Cu2SiS3 (Cmc21)
functional: r²SCAN+D4
calculated band gap: 1.55 eV
experiment: Cu2SiS3 (Cc): band gap 2.56 eV (powder)

rhombohedral InAlO2 (R-3m), substitutional Si on the Al site (Si_Al), on 1 of 7 sublattice sites
functional: WC
remark: doubtful: it includes the strain energy of another functional's geometry
substitution energy: 1.10 eV